Simulation summary

GaLa2Te in #63 | r2SCAN+rVV10 | formation enthalpy -1.25 eV atom⁻¹
AlNbHf2 in #63 | OFR2 | formation enthalpy -0.23 eV atom⁻¹
Cu5Ge in #155 | optB86b-vdW | formation enthalpy -0.01 eV atom⁻¹
Ca4ReN4 in P-1 | PBEsol | formation enthalpy -0.87 eV atom⁻¹
moganite (silica) in #15 | r2SCAN | formation enthalpy -3.01 eV atom⁻¹; vs lab value: SiO2 (P3121): formation enthalpy -910.9 kJ/mol (298 K, Kubaschewski thermochemical tables)
Sr2CuO2Br in R-3m | r2SCAN+U+rVV10 | formation enthalpy -2.33 eV atom⁻¹
Nd2N in #166 | r2SCAN | formation enthalpy -1.03 eV atom⁻¹
Pb2CdAs2 in #166 | r2SCAN+rVV10 | formation enthalpy -0.08 eV atom⁻¹